{"formula": "CdZn2Te3", "sg": "Cmc21", "xc": "r²SCAN", "density [g/cm³]": 5.639, "mean distance to the nearest neighbour [Å]": 2.676, "lattice constant a [Å]": 4.407, "lattice constant b [Å]": 23.04, "lattice constant c [Å]": 7.261, "mean distance from the Te site to its 4 nearest neighbours [Å]": 2.714}
{"formula": "Nb2Ta3N5", "sg": "#187", "xc": "SevenNet-0 (machine-learned potential)", "lowest optical phonon at the zone centre (negative if imaginary) [cm⁻¹]": 70.47}
{"formula": "Li2SrO2", "sg": "P-3m1", "xc": "GGA-PBEsol", "static dielectric constant": 12}
{"formula": "CuBi2F8", "sg": "C2/m", "xc": "B1WC", "magnetic moment [μB per atom]": 0.1}
{"formula": "IrFe5", "sg": "#12", "xc": "MGGAC", "magnetic moment [μB per atom]": 2.4}
{"formula": "In2Sc3N5", "sg": "#12", "xc": "HISS", "calculated band gap [eV]": 3.2}
{"formula": "PbSn2Pt3", "sg": "#155", "xc": "r²SCAN", "formation energy [eV per atom]": -0.5}
{"formula": "MoW3", "sg": "#223", "xc": "r²SCAN", "electron-phonon coupling constant λ": 0.254, "electrons' mean free path at 300 K [nm]": 11.71}
{"formula": "MgHgO2", "sg": "Pmmn", "xc": "vdW-DF-C09", "remark": "doubtful: it includes the strain energy of another functional's geometry", "formation energy [eV per atom]": -1.7}
{"formula": "Ag2SiSn", "sg": "#123", "case": "on the lattice of Ag2GaSn", "xc": "GGA-PBEsol", "resistivity times mean free path, ρλ (along c) [10⁻¹⁶ Ω m²]": 10.69}
{"formula": "ZnAg2F4", "sg": "#82", "xc": "HSE", "lowest optical phonon at the zone centre (negative if imaginary) [cm⁻¹]": 32.35}
{"formula": "Ru2YbSi2", "sg": "#139", "xc": "HSE", "formation energy [eV per atom]": -0.9}
{"formula": "Cd4Zn2Se5Te", "sg": "P3m1", "case": "at 0.5 GPa", "xc": "GW (G0W0 from r2SCAN)", "calculated band gap [eV]": 0.9}
{"formula": "AlGdO3", "sg": "#167", "xc": "HSE", "calculated band gap [eV]": 6.4, "measured": "AlGdO3 (Pnma): optical gap 7.08 eV (host exciton energy)"}
{"formula": "Al5NP3As", "sg": "#160", "case": "on the lattice of Ga5NP3As", "xc": "DFT-LDA", "remark": "doubtful: the gap is so narrow that the bands may be crossed or inverted", "calculated band gap [eV]": 0.0}
{"formula": "Al5Ni4Nb", "sg": "#123", "xc": "HSE", "elastic constant C33 [GPa]": 217.1, "elastic constant C44 [GPa]": 123.5, "Poisson's ratio (Hill average)": 0.294, "longitudinal speed of sound in a polycrystal [km/s]": 6.752, "transverse speed of sound in a polycrystal [km/s]": 3.648, "elastic Debye temperature [K]": 519.8}